DFT results

Q: What does DFT-PBEsol give for BaAu5 in P6/mmm?
A: The energy of formation is -0.44 eV/atom.

Q: What does DFT-r2SCAN give for the (11-20) surface of Ta8MoGa2Sn in P-3m1?
A: The surface energy is 1.88 J/m2.

Q: What does DFT-r2SCAN give for Hf2Co3Ni in R-3m (remark: with spin-orbit coupling)?
A: The energy above competing phases is 41 meV/atom.

Q: What does r2SCAN+D4 give for the (0001) surface of 2H-MoS2 in P63/mmc?
A: The ionization energy is 5.69 eV.
When MoS2 (2H monolayer, P63/mmc) is measured, the ionisation energy is 6.02 eV (monolayer, UPS).

Q: What does a learned potential, at 300 K with vibrations, on a structure that the potential relaxed and DFT didn't give for MgNi2Cd in Fm-3m?
A: The volume at 300 K with vibrations by a learned potential is 14.42 Å³ per atom.

Q: What does G0W0 from r2SCAN give for BiTe in Fm-3m?
A: The lifetime of electrons at 2 eV by G0W0 is 4.6 fs, the inelastic mean free path of electrons at 2 eV by G0W0 is 6.9 nm, the inelastic mean free path of electrons at 5 eV by G0W0 is 2.7 nm, the lifetime of holes at 2 eV by G0W0 is 14.1 fs and the inelastic mean free path of holes at 2 eV by G0W0 is 11.4 nm.

Task: estimate the DFT-r2SCAN result for AlSi2As in R3m.
Answer: volume 21.5 Å³/atom

Task: estimate the DFT-r2SCAN result for Ni6Fe3S8 in R3m.
Answer: shear modulus 35 GPa and Young's modulus 93 GPa

Q: What does r2SCAN+rVV10 give for Bi2O2(TeO3) in P1?
A: The lowest optical vibration at Γ is 32 cm⁻¹, the highest vibration at Γ, with the longitudinal shift is 771 cm⁻¹ and the static permittivity across the layers is 18.18.

Q: What does r2SCAN+rVV10 give for vysotskite (PdS) in P42/m?
A: The bulk modulus is 131 GPa.

Task: estimate the vdW-DF-cx result for BeNH in P4/nmm.
Answer: net moment 0.00 μB/atom

Q: What does optB86b-vdW give for Sc2Ti in P6/mmm?
A: The net moment is 0.00 μB/atom.

Task: estimate the DFT-r2SCAN result for Li2ZrWN4 in Pc.
Answer: net moment 0.00 μB/atom

Q: What does r2SCAN+D4, for the best-conducting or the mean polarisation give for 1T-TiSe2 (wavelength: 700, thickness: 10) (remark: above a zero of ε1 at 0.35 eV that is too damped to count)?
A: The energy of the lowest plasmon for the best-conducting or the mean polarisation is 6.97 eV.

Task: estimate the DFT-HSE06 result for W3MoSe8 in P-6m2.
Answer: calculated band gap 1.44 eV

Task: estimate the DFT-r2SCAN result for Ca11Fe2N10 in Cm (temperature: 300) (remark: without scattering by spins).
Answer: lattice thermal conductivity in its best direction at 300 K by the Boltzmann equation in r2SCAN 3.93 W/(m K), mean lattice thermal conductivity with one isotope of each element at 300 K by the Boltzmann equation in r2SCAN 2.98 W/(m K), lattice thermal conductivity along a at 300 K by the Boltzmann equation in r2SCAN 3.93 W/(m K), lattice thermal conductivity along b at 300 K by the Boltzmann equation in r2SCAN 2.64 W/(m K) and lattice thermal conductivity along c at 300 K by the Boltzmann equation in r2SCAN 2.36 W/(m K)